According to r²SCAN, Li2LaTa2O7 (I4/mmm) has an atomic volume of 12 Å3/atom. In the lab, it shows a volume of 12.25 Å³/atom (diffraction).